DFT results

Substitutional lutetium on the zirconium site in pyrochlore Zr2La2O7 (1 in 8) was studied in HISS (remark: doubtful: the cell isn't fully relaxed), where its computed largest gap near E_F equals 5.493 eV, its computed highest occupied to lowest unoccupied eigenvalue gap equals 0.168 eV, its M_tot per cell equals 1 Bohr magnetons and its max. atomic spin moment m_s equals 0.294 Bohr magnetons.
Neutral antisite mercury on the magnesium sublattice (site 2 of 2) in HgCd4Mg2Se7 (R3m) (42-atom cell) was studied in r²SCAN, where its computed largest gap near E_F equals 0.692 eV and its computed highest occupied to lowest unoccupied eigenvalue gap equals 0.692 eV.
Within HSE06, substitutional indium on the tin site in Sn2ZnNa2S6 (Fdd2) (1 in 8) is found to have a computed largest gap near E_F of 1.614 eV, a computed highest occupied to lowest unoccupied eigenvalue gap of 0.898 eV, a M_tot per cell of 1 Bohr magnetons and a max. atomic spin moment m_s of 0.583 Bohr magnetons. In the lab, undoped Sn2ZnNa2S6 (orthorhombic, Fdd2) shows a band gap of 2.71 eV.
AgCsPSe3 (P2_1/c) was studied in HSE06, where its computed largest gap near E_F equals 2.458 eV and its computed highest occupied to lowest unoccupied eigenvalue gap equals 2.458 eV. Measurements on it find a band gap of 2.55 eV (powder, 295 K, diffuse reflectance).
Substitutional tellurium on the sulfur site in a sheet of BiInS (1 in 12) was studied in r²SCAN, where its computed largest gap near E_F equals 1.643 eV and its computed highest occupied to lowest unoccupied eigenvalue gap equals 1.643 eV.
The neutral helium interstitial in ordered CaSn0.75Ge0.25N2 (R-3m) (32-atom cell) was studied in DD-RSH-CAM, where its computed largest gap near E_F equals 2.909 eV and its computed highest occupied to lowest unoccupied eigenvalue gap equals 2.909 eV.
Sc substituting for W in a sheet of WSe2 (14.3% Sc) was studied in HSEsol (remark: doubtful), where its computed largest gap near E_F equals 0.905 eV, its M_tot per cell equals 0.500 Bohr magnetons and its max. atomic spin moment m_s equals 0.062 Bohr magnetons.
Substitutional tellurium on the iodine site in a sheet of AcFI2 (1 in 18) was studied in HSE06 (remark: doubtful: differences from other cells or methods may come from unequal k-meshes, smearings or other settings), where its computed largest gap near E_F equals 2.512 eV.